formula  space group  case  method  result  experimental value
Pt<sub>2</sub>SeS  P-4m2  -  DFT (r2SCAN)  ρ<sub>calc</sub> 10.34 g cm⁻³; energy above the convex hull of competing phases 23 meV atom⁻¹; cohesive energy per atom 4.66 eV atom⁻¹  -
Zn<sub>2</sub>GeSe<sub>4</sub>  I-4  -  hybrid DFT (HSE06)  calculated lowest direct bandgap 2.01 eV; calculated band gap with SOC 1.87 eV  -
KSb<sub>2</sub>Se<sub>4</sub>  P-1  (10-1) facet  r²SCAN+rVV10  ionization potential 4.3 eV  -
Nb2FeB2  P4/mbm  -  DFT (r2SCAN)  ρ<sub>calc</sub> 7.65 g cm⁻³; energy above the convex hull of competing phases 17 meV atom⁻¹; cohesive energy per atom 6.63 eV atom⁻¹; DOS at E<sub>F</sub> 0.32 per eV per atom  -
Ca<sub>3</sub>Si<sub>2</sub>O<sub>7</sub>  Ima2  -  DFT (r2SCAN)  mean atomic volume 13 A^3/atom  volume 13.29 Å³/atom (diffraction)
CaGe<sub>2</sub> (calcium germanide)  P-3m1  -  r²SCAN+rVV10  formation energy -0.6 eV atom⁻¹  -
Nd<sub>4</sub>Ti<sub>3</sub>SnO<sub>14</sub> (neodymium titanium tin oxide)  R-3m  -  DFT (r2SCAN)  shear modulus 101 GPa; elastic modulus (E) 257 GPa  -
AlGa<sub>2</sub>AsTe<sub>3</sub>  P1  -  a fit to the RPA's screening (on r²SCAN's bands)  inverse range of the dielectric screening 1.16 Å⁻¹  -